{"compound": "CaRh₃Ga₂", "space_group": "P6/mmm", "method": "PET-MAD-S 1.6 (machine-learned potential)", "E_f [eV per atom]": -0.69}
{"compound": "Mn₆NiAl", "space_group": "Pm3̄", "method": "PBEsol", "E_f [eV per atom]": -0.03}
{"compound": "Pb₃Zn₃Se₄Te₂", "space_group": "P3m1", "method": "r²SCAN+D3(BJ)", "calculated minimum vertical band gap [eV]": 0.883}
{"compound": "AlGaSnBi₂", "space_group": "P4₂/mmc", "method": "AM05", "N(E) within ~0.4 eV of EF [states/eV per atom]": 0.501}
{"compound": "TiAu₃", "space_group": "Pmmn", "method": "MACE-MPA-0 (machine-learned potential)", "remark": "without LO-TO splitting", "highest Γ-point phonon frequency [cm^-1]": 187}
{"compound": "V₂IrNi₂Si₄", "space_group": "P3m1", "system": "uniaxial strain ε = +2% along [0001]", "method": "rMS-RPBEl", "net magnetization [μB per atom]": 0.19}
{"compound": "Pt₃Se", "space_group": "Cmcm", "system": "at p = 12 GPa", "method": "PBEsol", "N(E) within ~0.2 eV of EF [states/eV per atom]": 0.705}
{"compound": "r-BN", "space_group": "R3m", "system": "at 1.5 GPa", "method": "BEEF-vdW", "mean atomic volume [A^3/atom]": 9.1, "measured": "BN (F-43m) at ambient pressure: volume 5.91 Å³/atom (diffraction)"}
{"compound": "Hf₄CoNi₃Si₄", "space_group": "Pmm2", "method": "r²SCAN", "crystallographic density Dx [g/cm³]": 9.056, "average distance from each atom to its closest neighbor [Å]": 2.403, "cell length a [Å]": 4.090, "cell length b [Å]": 4.150, "c lattice constant [Å]": 11.46, "mean first-shell distance at the Hf site [Å]": 2.776}
{"compound": "PbB₂ZrO₆", "space_group": "R3̄", "method": "HSE06", "cell length a [Å]": 5.068, "c lattice constant [Å]": 16.82, "crystallographic density Dx [g/cm³]": 5.541, "average distance from each atom to its closest neighbor [Å]": 1.569, "distance from lead to the closest atom in its first coordination shell [Å]": 2.617, "distance from lead to the furthest atom in its first coordination sphere [Å]": 2.617}
{"compound": "Fr2NiH4", "space_group": "I4/mmm", "system": "at 1.5 GPa", "method": "DD-RSH-CAM", "calculated minimum vertical band gap [eV]": 4.731, "median energy of optical excitations [eV]": 12.11}
{"compound": "Ag₃AsO₃", "space_group": "R3c", "method": "HSE06@PBE", "calculated minimum vertical band gap [eV]": 3.120}
{"compound": "chalcopyrite silver aluminum selenide", "system": "uniaxial strain ε = -1.6% along [110]", "method": "HSE06", "calculated minimum vertical band gap [eV]": 2.365, "median energy of optical excitations [eV]": 6.635, "strain energy [meV/atom]": 1.162, "uniaxial stress (tension positive) [GPa]": -0.906, "measured": "unstrained AgAlSe2 (I-42d): band gap 2.55 eV"}
{"compound": "Cu₂GaScO₄", "space_group": "P3̄m1", "system": "with the lattice vectors of Cu₂GaAlO₄", "method": "HSE06", "calculated band gap [eV]": 3.07}
{"compound": "SnSSe", "space_group": "Cmc2₁", "method": "r²SCAN", "remark": "doubtful: it includes the strain energy of another functional's geometry", "relative energy vs. Pmn21 ordering [meV/atom]": 9.907}
{"compound": "CaAuIn", "space_group": "Pnma", "system": "at p = 3 GPa", "method": "r²SCAN", "calculated band gap [eV]": 0.00}
{"compound": "Cu₆Pb", "space_group": "R3̄m", "method": "GFN1-xTB (tight binding)", "remark": "doubtful: it relaxed to a cell whose proportions differ from the given one's by over 8%", "mean atomic volume [A^3/atom]": 15.9}
{"compound": "RuSe₄", "space_group": "C2/m", "method": "OFR2", "N(E) within ~0.2 eV of EF [states/eV per atom]": 0.312}
{"compound": "Cs2LiCrBr6", "space_group": "P-3m1", "system": "spins parallel", "method": "PBEsol", "net magnetization [μB per atom]": 0.30}
{"compound": "AgPbSeF", "space_group": "P4/nmm", "system": "(001) biaxial strain, ε = +2%", "method": "HSE06", "cell length a [Å]": 4.229, "c lattice constant [Å]": 9.250, "crystallographic density Dx [g/cm³]": 8.290, "average distance from each atom to its closest neighbor [Å]": 2.674, "distance from fluorine to the closest atom in its first coordination shell [Å]": 2.568, "distance from fluorine to the furthest atom in its first coordination sphere [Å]": 2.568}
{"compound": "Sc₅HfN₅", "space_group": "C2/m", "system": "at p = 6 GPa", "method": "r²SCAN", "mean atomic volume [A^3/atom]": 12.2}
{"compound": "LaAuO₂", "space_group": "Pnnm", "method": "PBEsol", "remark": "doubtful", "direction-averaged hole mass mh (harmonic mean) [m0]": 0.967}
{"compound": "Fe₄PtPd", "space_group": "F4̄3m", "system": "uniaxial strain ε = +1% along [001]", "method": "EAM (force field)", "strain energy [meV/atom]": 0.750, "uniaxial stress (tension positive) [GPa]": 1.937}
{"compound": "D019 Ti3In", "space_group": "P63/mmc", "system": "+0.5% uniaxial strain along [1-100]", "method": "AM05", "N(E) within ~0.2 eV of EF [states/eV per atom]": 0.995}
{"compound": "ZnS", "space_group": "P63mc", "system": "+1.5% uniaxial strain along [1-100]", "method": "r²SCAN", "strain energy [meV/atom]": 1.435, "uniaxial stress (tension positive) [GPa]": 1.612}
{"compound": "V₂MoSe₆", "space_group": "P1", "system": "P1 ordered phase", "method": "LDA", "remark": "doubtful: it includes the strain energy of another functional's geometry", "relative energy vs. C2/m ordering [meV/atom]": 8.805}
{"compound": "Ru2PtPdNi4", "space_group": "Pmm2", "system": "on the lattice of Fe2PtPdNi4", "method": "LDA", "calculated band gap [eV]": 0.00}
{"compound": "SnO₂ (tin dioxide)", "space_group": "P6₂22", "method": "G0W0+BSE", "electron–hole binding energy of the lowest direct excitonic state [eV]": 0.987, "lowest bright exciton energy [eV]": 3.695, "589 nm refractive index with excitonic contributions included": 1.738, "measured": "SnO2 (rutile, P42/mnm): exciton binding energy 0.033 eV (single crystal, 1.3 K, Rydberg of series n = 2 to 5, exciton absorption series), refractive index 2 (approximate)"}
{"compound": "Ta₂Nb₂GeP₇", "space_group": "P1", "method": "SCAN", "N(E) within ~0.4 eV of EF [states/eV per atom]": 0.311}
{"compound": "Lu₂Cu₂SrPbS₆", "space_group": "Amm2", "system": "uniaxial strain ε = -0.75% along [100]", "method": "MACE-MPA-0 (machine-learned potential)", "strain energy [meV/atom]": 0.346, "uniaxial stress (tension positive) [GPa]": -0.704}
{"compound": "C₂₈H₁₄O₆", "space_group": "P2₁/c", "system": "at p = 2 GPa", "method": "r²SCANh", "calculated band gap [eV]": 1.04}
{"compound": "YAgTe2", "space_group": "C2/m", "method": "PBEsol", "E_f [eV per atom]": -0.91}